Simulation summary

tetragonal Ta8Si3Ge (P422) / DFT-LDA / mean atomic volume 15.7 A^3/atom
orthorhombic Ge2Si5C (Cmm2) / GGA-PBEsol / mean atomic volume 17.9 A^3/atom
Ti6Nb3NiPd2 (Cmmm) / BEEF-vdW / mean atomic volume 16.3 A^3/atom
CrB-type NbB (Cmcm) / r²SCAN+SOC / mean atomic volume 11.4 A^3/atom; vs observed: volume = 11.39 Å³/atom (diffraction)
rhombohedral WTiC2 (R-3m) / r²SCAN+SOC / mean atomic volume 10.2 A^3/atom
Ag2ZnCd (I-4m2) / GGA-PBEsol / mean atomic volume 16.7 A^3/atom
HgCd2TeSe2 (Cm) / HSE03 / mean atomic volume 31.3 A^3/atom
Li2UO4 (I4/mmm) / HISS+SOC / mean atomic volume 13.6 A^3/atom; vs observed: Li2UO4 (Pnma): volume = 11.73 Å³/atom (diffraction)